Simulation summary

cubic Mg3Pt (No. 221)
functional: DFT-r2SCAN
density: 6.337 g/cm³
mean distance to the nearest neighbour: 2.917 Å
lattice constant a: 4.126 Å
mean distance from Mg to its 12 nearest neighbours: 2.917 Å

monoclinic S2Se2SnZr (No. 5), 1/1 superlattice
functional: DFT-PBEsol
density: 4.088 g/cm³
mean distance to the nearest neighbour: 2.453 Å
lattice constant a: 8.098 Å
lattice constant b: 10.66 Å
lattice constant c: 5.728 Å
β of the conventional cell: 134.8 °

tetragonal NNb2Zr (No. 129)
functional: DFT-r2SCAN
density: 7.851 g/cm³
mean distance to the nearest neighbour: 2.317 Å
lattice constant a: 3.316 Å
lattice constant c: 11.20 Å
mean distance from Zr to its 5 nearest neighbours: 2.317 Å

trigonal Co2CuRu3 (No. 156)
functional: DFT-PBEsol
density: 10.92 g/cm³
mean distance to the nearest neighbour: 2.506 Å
lattice constant a: 2.631 Å
lattice constant c: 12.30 Å
mean distance from Cu to its 12 nearest neighbours: 2.605 Å

HfLi2AgAuHg (Pm), 1 + 1 superlattice
functional: DFT-r2SCAN
density: 10.76 g/cm³
mean distance to the nearest neighbour: 2.744 Å
lattice constant a: 7.045 Å
lattice constant b: 3.291 Å
lattice constant c: 9.804 Å
β of the conventional cell: 108.6 °

CaMgZn2O2S2 (P3m1), 2 + 2 superlattice
functional: DFT-HSE06
density: 3.731 g/cm³
mean distance to the nearest neighbour: 2.093 Å
lattice constant a: 3.620 Å
lattice constant c: 22.84 Å
mean distance from Ca to its 3 nearest neighbours: 2.237 Å
mean distance from Mg to its 3 nearest neighbours: 2.168 Å

rock-salt SZn (No. 225)
functional: DFT-r2SCAN
density: 4.990 g/cm³
mean distance to the nearest neighbour: 2.531 Å
lattice constant a: 5.062 Å
mean distance from S to its 6 nearest neighbours: 2.531 Å
expt.: SZn (wurtzite, P63mc): density 4.1 g/cm³ (synthetic)

orthorhombic RhSi
functional: DFT-r2SCAN
density: 7.953 g/cm³
mean distance to the nearest neighbour: 2.410 Å
lattice constant a: 5.545 Å
lattice constant b: 3.091 Å
lattice constant c: 6.384 Å
mean distance from Rh to its 6 nearest neighbours: 2.455 Å
expt.: density 8.071 g/cm³ (MnP type, X-ray density), a = 5.553 Å (powder, on the paper's own axes)